HSE06+D3 run on cubic silicon tetrafluoride in I-43m finished: calculated minimum vertical gap between the valence and conduction bands = 10.91 eV, density = 2.17 g/cm^3; vs observed: density 2.18 g/cm³
r²SCAN run on trigonal SrCaAu2Si2 in P-3m1 finished: maximum atomic magnetic moment μ_max = 0.07 Bohr magnetons, net magnetization = 0.05 T, abs(P(E_F)) = 27 %, energy of the lowest non-ferromagnetic order relative to the ferromagnetic state = 6 meV per magnetic atom
r²SCAN run on UHf2ZrN4 in P-6m2 finished: magnetic moment = 0.30 μB per atom
r²SCAN run on rhombohedral Ba3MnFe2O9 in R3m finished: maximum atomic magnetic moment μ_max = 3.56 Bohr magnetons, net magnetization = 0.30 T, energy of the lowest non-ferromagnetic order relative to the ferromagnetic state = -41 meV per magnetic atom
PBE run on tetragonal Sr5Sn3 in I4/mcm finished: magnetic moment = 0.00 μB per atom
r²SCAN run on monoclinic U3P3S in C2 finished: maximum atomic magnetic moment μ_max = 2.14 Bohr magnetons, net magnetization = 0.56 T, abs(P(E_F)) = 100 %, energy of the lowest non-ferromagnetic order relative to the ferromagnetic state = 66 meV per magnetic atom
r²SCAN run on hexagonal LuBeGa in P63/mmc finished: density = 8.28 g/cm^3, energy relative to the most stable decomposition products = 39 meV atom⁻¹, cohesive energy of the solid = 4.12 eV atom⁻¹, N(E_F) = 0.40 per eV per atom
r²SCAN run on cubic KNaS in P-43m finished: density = 1.85 g/cm^3, energy relative to the most stable decomposition products = 65 meV atom⁻¹, cohesive energy of the solid = 2.86 eV atom⁻¹
HSE06 run on cubic Rb2LiAlF6 in Fm-3m finished: calculated E_gap = 9.95 eV
r2SCAN+rVV10 run on rhombohedral dibarium nitride in R-3m finished: heat of formation = -0.64 eV atom⁻¹
r2SCAN+U run on rhombohedral CoFe4AlO8 in R3m finished: maximum atomic magnetic moment μ_max = 3.96 Bohr magnetons, net magnetization = 1.27 T, energy of the lowest non-ferromagnetic order relative to the ferromagnetic state = -65 meV per magnetic atom
HSEsol run on monoclinic CsLiMg2Bi2 in C2/m finished: heat of formation = -0.53 eV atom⁻¹
r²SCAN run on monoclinic Cs2AgAlC6 in Cm finished: magnetic moment = 0.00 μB per atom
r²SCAN run on hexagonal YNiZn in P63/mmc finished: density = 6.43 g/cm^3, cohesive energy of the solid = 3.80 eV atom⁻¹, N(E_F) = 0.626 per eV per atom
r2SCAN+U+rVV10 run on triclinic vanadium(III) bromide in P-1 finished: volume per atom = 27.5 A^3/atom
PBE run on CoCl2·2H2O in Immm finished: maximum atomic magnetic moment μ_max = 2.43 Bohr magnetons, net magnetization = 0.00 T, energy of the lowest non-ferromagnetic order relative to the ferromagnetic state = -5 meV per magnetic atom; vs observed: CoH4(ClO)2 (C2/m): ordered moment 3.3 μB (for Co, roughly, in a ferrimagnetic phase that a magnetic field induces, by neutron diffraction, on a single crystal), saturation moment per atom 0.3333 μB (in a saturating field, 4 K, magnetization)
HSE06 run on trigonal La2NiH6 in P3m1 finished: calculated E_gap = 1.56 eV
HSEsol run on tetragonal thallium monoselenide in I4/mcm finished: heat of formation = -0.33 eV atom⁻¹; vs observed: formation enthalpy -14.57 kcal/mol (298 K)
r²SCAN run on orthorhombic RbCrVF6 in Imma finished: volume per atom = 15.3 A^3/atom
r2SCAN+U+rVV10 run on monoclinic YMn3O6 in C2/m finished: magnetic moment = 0.00 μB per atom
HSE06 run on cubic rubidium lead trichloride finished: magnetic moment = 0.00 μB per atom
r2SCAN+rVV10 run on tetragonal AcAlCl6 in P-4 finished: calculated E_gap = 5.22 eV
PBE run on hexagonal DyRu3B2 in P6/mmm (remark: 4f levels left out) finished: calculated E_gap = 0.00 eV
r2SCAN+rVV10 run on rhombohedral thallium iodide in R3m finished: heat of formation = -0.61 eV atom⁻¹; vs observed: TlI (Cmcm): formation enthalpy -123.8 kJ/mol (298 K)